Computed values

Q: What does r2SCAN give for Ca4Au3Sb [I4/mmm]?
A: The volume is 24.8 Å³/atom.

Task: estimate the PBEsol result for Zr2Fe2In [P4/mbm].
Answer: volume 17.0 Å³/atom

Q: What does SG4 give for Pt5PbP [P4/mmm]?
A: The volume is 16.1 Å³/atom.

Task: estimate the r2SCAN result for BaSrRu2Rh4In8 [P2/m].
Answer: volume 22.0 Å³/atom

Task: estimate the r2SCAN result for Pt2Pd3Si4 [P3m1] (under 10 GPa).
Answer: volume 15.1 Å³/atom

Q: What does HSE06 give for CdGa4Sb4Se [R3m] (+0.8% isotropic strain within the (0001) plane)?
A: The volume is 29.3 Å³/atom.

Task: estimate the PBEsol result for YGaSnSi [P4/mmm].
Answer: volume 20.5 Å³/atom

Task: estimate the OFR2 result for V2P [Pnma].
Answer: volume 12.5 Å³/atom

Q: What does r2SCAN+D3(BJ) give for S [Pnnm] (-3% isotropic strain within the (001) plane)?
A: The volume is 24.5 Å³/atom.
Experiment gives unstrained S (Pnnm) a volume of 26.05 Å³/atom (diffraction).

Q: What does PET-OMAD-S+D3(BJ) (machine-learned potential) give for TaP [I4_1md] (uniaxially strained by +1% along [001])?
A: The volume is 15.0 Å³/atom.

Q: What does PBEsol give for CuGePSe [R3m] (-0.75% isotropic strain within the (10-10) plane)?
A: The volume is 20.1 Å³/atom.

Task: estimate the HSE06+D3 result for COSe [R3m].
Answer: volume 25.6 Å³/atom

Q: What does PBEsol give for ordered Mg0.4Zn0.6S [Imm2] (uniaxially strained by -0.5% along [010])?
A: The volume is 20.5 Å³/atom.

Task: estimate the r2SCAN result for K2AgAuCl5F [Fmm2].
Answer: volume 25.9 Å³/atom

Q: What does PBEsol give for AsOF [P4_12_12]?
A: The volume is 14.4 Å³/atom.

Q: What does rVV10 give for GeWSSe3 [Pm]?
A: The volume is 23.4 Å³/atom.